Computed values

La3Ge2C12 (space group P-3m1), no spin by r2SCAN+D4 => formation energy -0.3 eV/atom
Fe2Be (space group I4/mcm) by r2SCAN => formation energy -0.1 eV/atom
GaO (space group Aea2) by r2SCAN => formation energy -1.8 eV/atom
Ca10CoCr9O38(O2) (space group C2) by r2SCAN+U => formation energy -2.3 eV/atom
RbSn (space group I4_1/acd) by HSE06 => formation energy -0.3 eV/atom
Cs4PtSn9 (space group I4mm) by PBEsol => formation energy -0.3 eV/atom
Pr6Dy9H4O15F11 (space group Cm) by r2SCAN => formation energy -3.7 eV/atom
Ni2SnSe3 (space group P2_1) by r2SCAN => formation energy -0.3 eV/atom
KSc(CO3)2 (space group I-42d) by r2SCAN => formation energy -2.2 eV/atom
ScZr2NbC2N2 (space group R-3m) by r2SCAN => formation energy -1.5 eV/atom
Ni3Nb7O20 (space group P-1) by r2SCAN => formation energy -2.6 eV/atom
Co2TeO6 (space group P321) by r2SCAN+U => formation energy -1.1 eV/atom
Ba3Sr(O2)4 (space group R-3) by r2SCAN+rVV10 => formation energy -2.0 eV/atom
Ra2P (space group R-3m) by r2SCAN+D4 => formation energy -0.9 eV/atom
GeO(OH)2 (space group P2_1) by r2SCAN+rVV10 => formation energy -1.4 eV/atom
Y2MgNiO6 (space group R-3) by r2SCAN+U => formation energy -2.8 eV/atom
Ba3PbO (space group Imma) by r2SCAN => formation energy -1.6 eV/atom
BiNi2O2(PO4) (space group Cmcm) by r2SCAN+U => formation energy -1.8 eV/atom
NbB2 (space group P-3m1) by PBEsol => formation energy -0.5 eV/atom [measured: NbB2 (P6/mmm): formation enthalpy -198 kJ/mol (298 K, calorimetry)]
cubic Laves phase TaBe2 by r2SCAN => formation energy -0.2 eV/atom
NaScSn (space group P4/nmm) by r2SCAN => formation energy -0.4 eV/atom
EuAg7ZnIn7Te12Se4 (space group P1) by r2SCANh => formation energy -0.5 eV/atom
In2(CN2)3 (space group P-31m) by r2SCAN => formation energy 0.1 eV/atom
Ti3O3N2 (space group Immm) by HSE06 => formation energy -2.3 eV/atom
HfRuIrIn (space group F-43m) by r2SCAN => formation energy -0.7 eV/atom
Li2NiTeO6 (space group Pnn2) by r2SCAN+rVV10 => formation energy -1.5 eV/atom
Ca2Re3O12 (space group C2/c) by r2SCAN => formation energy -2.2 eV/atom
Li2ZnZr2N4 (space group P3m1) by HSE06 => formation energy -1.1 eV/atom
HfPtGa (space group F-43m) by r2SCAN => formation energy -0.9 eV/atom
Fe2TaGa (space group Fm-3m) by r2SCAN => formation energy -0.2 eV/atom
LiAgB2S4 (space group I-4) by r2SCAN => formation energy -0.6 eV/atom
NiPdAs4 (space group P2_1/c) by r2SCAN+rVV10 => formation energy -0.3 eV/atom